Calculated properties

1. MnP-type WP in Pnma, +2% biaxial strain in the (010) plane, other dimensions held: r2SCAN (remark: without LO-TO splitting) maximum zone-center phonon frequency (no LO-TO splitting) 397 cm-1
2. orthorhombic Ga2AlNSb2 in Imm2: PET-MAD-S 1.6 (machine-learned potential) (remark: without LO-TO splitting) maximum zone-center phonon frequency (no LO-TO splitting) 537 cm-1
3. PbS in R3m: PBEsol (remark: without LO-TO splitting) maximum zone-center phonon frequency (no LO-TO splitting) 226 cm-1 [experimental value: PbS (Fm-3m): highest zone-centre phonon = 65.04 cm⁻¹ (300 K, zone-centre TO phonon)]
4. rhombohedral Hf2BTe in R-3m: PBEsol (remark: without LO-TO splitting) maximum zone-center phonon frequency (no LO-TO splitting) 546 cm-1
5. tetragonal CuInBr4 in I-4: PET-OMAD-S+D3(BJ) (machine-learned potential) (remark: without LO-TO splitting) maximum zone-center phonon frequency (no LO-TO splitting) 221 cm-1
6. Mo2RuCu in Fm-3m: PBEsol (remark: without LO-TO splitting) maximum zone-center phonon frequency (no LO-TO splitting) 185 cm-1
7. trigonal Co2AlGa2 in P-3m1: PBEsol (remark: without LO-TO splitting) maximum zone-center phonon frequency (no LO-TO splitting) 380 cm-1
8. monoclinic NaAgF2 in P21/m, +2% uniaxial strain along [100], other dimensions held: r2SCAN (remark: without LO-TO splitting) maximum zone-center phonon frequency (no LO-TO splitting) 306 cm-1